HSE06 predicts that RuF2I2 (space group No. 65) (remark: not the ground state) has a net magnetic moment μ of 0.40 μ_B/atom.
r²SCAN+rVV10 predicts that Cs2InCrI6 (space group Fm-3m) (remark: not the ground state) has a net magnetic moment μ of 0.30 μ_B/atom.
AM05+SOC gives Nb3Co (space group P4/mmm) a net magnetic moment μ of 0.24 μ_B/atom.
PBEsol gives GdMnSi (space group P4/nmm) (-1% biaxial strain in the (100) plane) a net magnetic moment μ of 3.07 μ_B/atom. Measurements on unstrained GdMnSi (P4/nmm) find a saturation moment per atom of 1.667 μB (magnetisation).